HSE06 gives tetragonal Zn2SeS (space group P-4m2) a computed lowest direct bandgap of 2.76 eV. PBE predicts that orthorhombic EuAsTe (space group Pnma) has a largest local moment of 6.56 Bohr magnetons, a magnetization of 0.90 T, a Fermi-level spin polarization magnitude of 80 % and an energy by which FM order is favored over the best competing order of 5 meV per magnetic atom. DD-RSH-CAM with spin-orbit coupling gives Tl2GeS3 (space group P-1) a computed DD-RSH-CAM minimum direct gap minus fundamental gap of 0.20 eV. HSE06 predicts that orthorhombic RbGeI3 (space group P2_12_12_1) has a computed bandgap of 2.8 eV. r2SCAN+rVV10 gives 4H-SnS2 a crystallographic density Dx of 4.38 g/cm3, a signed distance to the hull of all other phases (positive above) of -86 meV/atom and a cohesive energy of 3.73 eV atom⁻¹. Experiment gives SnS2 (P-3m1) a density of 4.6 g/cm³ (specific gravity relative to water) and a cohesive energy of 3.49 eV per atom (heats of formation). HSE06 gives orthorhombic PtRb2O2 (space group Immm) a computed bandgap of 3.2 eV. r2SCAN+U+rVV10 gives MnMoCl6 (space group R-3) a largest local moment of 4.46 Bohr magnetons, a magnetization of 0.19 T and an energy by which FM order is favored over the best competing order of -30 meV per magnetic atom. GW (G₀W₀@r2SCAN) predicts that hexagonal MgCsBr3 (space group P6_3/mmc) has a computed bandgap of 7.0 eV. r2SCAN gives tetragonal AlIrRuFe2 (space group I4mm) a crystallographic density Dx of 11.01 g/cm3, a signed distance to the hull of all other phases (positive above) of 54 meV/atom, a cohesive energy of 5.67 eV atom⁻¹ and a density of states at the Fermi energy of 0.44 per eV per atom. r2SCAN predicts that rhombohedral Ga3Mn2La3O12 (space group R3) has a crystallographic density Dx of 6.81 g/cm3, a signed distance to the hull of all other phases (positive above) of 71 meV/atom and a cohesive energy of 5.74 eV atom⁻¹. r2SCAN+rVV10 gives orthorhombic Ta2NiSe5 (space group Cmcm) an atomic volume of 22 Å³/atom. r2SCAN+rVV10 predicts that CsNaMn2As2 (space group P4/nmm) has a heat of formation of -0.6 eV atom⁻¹. HSE06 gives orthorhombic SiOS (space group P2_12_12_1) a computed lowest direct bandgap of 5.70 eV. PBEsol predicts that monoclinic KBSe3 (space group Cc) has an atomic volume of 25 Å³/atom. r2SCAN gives orthorhombic MnYGe (space group Pnma) a largest local moment of 3.84 Bohr magnetons, a magnetization of 0.00 T, a Fermi-level spin polarization magnitude of 0.0 % and an energy by which FM order is favored over the best competing order of -75 meV per magnetic atom. r2SCAN+rVV10 gives V2O(PO4) (space group P-1) a heat of formation of -2.5 eV atom⁻¹. r2SCAN+rVV10 gives hexagonal Rb3As (space group P6_3/mmc) a negative of the reaction energy for O2 uptake of 6.97 eV per molecule and a first-step O2 uptake by mass of 14.5 %. r2SCAN gives hexagonal FeZr2P2 (space group P6_3/mmc) (nonmagnetic calculation) an atomic volume of 16 Å³/atom. r2SCAN predicts that LuInO3 (space group Pnma) has a crystallographic density Dx of 8.90 g/cm3, a signed distance to the hull of all other phases (positive above) of 77 meV/atom and a cohesive energy of 5.83 eV atom⁻¹. As measured, LuInO3 (P63cm) has a density of 8.3 g/cm³. r2SCAN predicts that trigonal Fe4CaBaO8 (space group P-31m) has a largest local moment of 3.47 Bohr magnetons, a magnetization of 0.00 T and an energy by which FM order is favored over the best competing order of -451 meV per magnetic atom. PBE predicts that trigonal Zn2Au3Fe (space group P-3m1) has a net magnetic moment μ of 0.0 μ_B/atom. r2SCAN+rVV10 predicts that imiterite (Ag2HgS2) (space group P21/c) has an atomic volume of 20 Å³/atom. When it is measured, the volume is 20.34 Å³/atom (diffraction). r2SCAN+rVV10 predicts that tetragonal PaF5 (space group P4/n) has an atomic volume of 12 Å³/atom. HSE06 predicts that orthorhombic TaCuK2S4 (space group Fddd) has a computed bandgap of 3.4 eV. r2SCAN+rVV10 gives tetragonal Y5TlSe8 (space group I-4) a heat of formation of -2.0 eV atom⁻¹. HSE06 gives tetragonal MgCa2Si2O7 (space group P-42_1m) a heat of formation of -3.1 eV atom⁻¹. Experiment gives it a formation enthalpy of -3864.8 kJ/mol (akermanite, 298 K). r2SCAN+U+rVV10 gives monoclinic Co3O4 (space group C2/m) a computed bandgap of 0.0 eV. PBE predicts that orthorhombic FeOCl (space group Pmmn) has an atomic volume of 19 Å³/atom. Experiment gives it a volume of 16.47 Å³/atom (diffraction). r2SCAN+U+rVV10 predicts that rhombohedral CoLiCl3 (space group R3c) has a crystallographic density Dx of 3.06 g/cm3 and a signed distance to the hull of all other phases (positive above) of 36 meV/atom. PBE gives tetragonal MoLi2O4 (space group I-42m) a net magnetic moment μ of 0.0 μ_B/atom. r2SCAN predicts that triclinic V2Ag6O7 (space group P1) has an atomic volume of 14 Å³/atom. r2SCAN+U predicts that monoclinic Fe2NaF6 (space group C2) has a heat of formation of -2.7 eV atom⁻¹.